Computed values

At the GGA-PBE level, CuPt-ordered InGaP2 [R3m] shows a calculated direct gap E$_g$,dir of 0.726 eV. As measured, it has a band gap of 1.85 eV (CuPt-ordered, 298 K, ordered alloy, smallest gap observed).
According to GW (G0W0 from PBE), tetragonal LaYAl$_2$O$_6$ [#121] has a calculated direct gap E$_g$,dir of 5.268 eV.
According to optB88-vdW, trigonal Na$_2$ZrWCl$_6$ [#164] has a calculated direct gap E$_g$,dir of 0.482 eV.
At the GGA-PBEsol level, rhombohedral Y$_2$ScInN$_4$ [#160] (-2.4% biaxial strain in the (11-20) plane) shows a calculated direct gap E$_g$,dir of 1.377 eV.
At the HSE06@PBE level, monoclinic ordered In$_{0.5}$Ga$_{1.5}$O$_3$ [#8] (-0.5% biaxial strain in the (010) plane) shows a calculated direct gap E$_g$,dir of 3.539 eV. In experiments on In0.5Ga1.5O3 (alloy, monoclinic beta-Ga2O3 type (dominant), C2/m), the band gap is 4.55 eV (film).
At the HSE06@PBE level, GaS [R-3m] (-2% uniaxial strain along [1-100]) shows a calculated direct gap E$_g$,dir of 2.426 eV. In experiments on GaS (3-layer polytype, R-3m), the band gap is 2.55 eV (film, room-temperature photoluminescence).
At the GGA-PBEsol level, rhombohedral Li$_2$IrReO$_6$ [#146] (+1% biaxial strain in the (0001) plane) (remark: doubtful: the gap is so narrow that the bands may be crossed or inverted) shows a calculated direct gap E$_g$,dir of 0.453 eV.
At the HSE level, monoclinic Hg$_3$S$_2$Te [#5] (+3.6% biaxial strain in the (100) plane, other dimensions held) shows a calculated direct gap E$_g$,dir of 1.396 eV.